First-principles data

B3LYP gives alpha-tin monosulfide (space group #62) a volume of 30.7 Å³/atom. Experimentally, it has a volume of 24.31 Å³/atom (diffraction).
vdW-DF-cx predicts that tetragonal Cs2Ag2TiS4 (space group #132) has a volume of 26.7 Å³/atom. When it is measured, the volume is 27.35 Å³/atom (153 K, diffraction).